## WMoSe4, sheet, on the lattice of WMoS4
hybrid DFT (HSE06) results
calculated direct band gap: 1.994 eV

## lanthanum yttrium sulfide (No. 156), +1% strain along the [11-20] axis, no transverse cell relaxation
GW (G0W0 from PBE) results
calculated direct band gap: 3.100 eV
lab value: unstrained LaYS3 (P21/m): band gap 2.0 eV (at an unstated temperature)

## gallium(III) nitride
GW (G0W0 from PBEsol) results
calculated direct band gap: 2.849 eV
lab value: band gap 3.39 eV (2H, 300 K)

## Ba2RuSnO6 (P4/mmm), -2% uniaxial strain along [100]
PET-OMat-S (machine-learned potential) results
atomic volume: 14 Å3/atom